Simulation summary

CsCrVO3F3 (space group Pnma) by r2SCAN+U (remark: the magnetic order is undecided) -> largest atom-resolved magnetic moment 2.37 μ_B, magnetic polarization J 0.27 T, energy advantage of parallel spin alignment over the best alternative arrangement 1 meV per magnetic atom
YRhPdSb (space group P4/nmm) by DFT-r2SCAN -> largest atom-resolved magnetic moment 0.44 μ_B, magnetic polarization J 0.08 T, absolute spin polarisation at the Fermi level 19 %, energy advantage of parallel spin alignment over the best alternative arrangement 11 meV per magnetic atom
Cr2TcO6 (space group P42/mnm) by r2SCAN+U -> largest atom-resolved magnetic moment 2.31 μ_B, magnetic polarization J 0.90 T, absolute spin polarisation at the Fermi level 100 %, energy advantage of parallel spin alignment over the best alternative arrangement 16 meV per magnetic atom
palladium metaarsenate (space group P-31m) by DFT-r2SCAN -> largest atom-resolved magnetic moment 1.36 μ_B, magnetic polarization J 0.00 T, energy advantage of parallel spin alignment over the best alternative arrangement -48.8 meV per magnetic atom [measured: ordered moment = 1.92 μB (for Pd, at 5 K, by neutron diffraction, on a powder)]
CsFe2GeAs (space group I4mm) by DFT-r2SCAN -> largest atom-resolved magnetic moment 2.87 μ_B, magnetic polarization J 0.00 T, absolute spin polarisation at the Fermi level 0.00 %, energy advantage of parallel spin alignment over the best alternative arrangement -219 meV per magnetic atom
V3B7O12NI (space group I-4c2) by r2SCAN+U -> largest atom-resolved magnetic moment 2.13 μ_B, magnetic polarization J 0.41 T, absolute spin polarisation at the Fermi level 100 %, energy advantage of parallel spin alignment over the best alternative arrangement 6 meV per magnetic atom
nickel dioxide (space group Pa-3) by r2SCAN+U -> largest atom-resolved magnetic moment 1.66 μ_B, magnetic polarization J 0.00 T, energy advantage of parallel spin alignment over the best alternative arrangement -16 meV per magnetic atom
RbMoO3 (space group Pm-3m) by DFT-r2SCAN (remark: the magnetic order is undecided) -> largest atom-resolved magnetic moment 0.07 μ_B, magnetic polarization J 0.02 T, absolute spin polarisation at the Fermi level 4 %, energy advantage of parallel spin alignment over the best alternative arrangement 2 meV per magnetic atom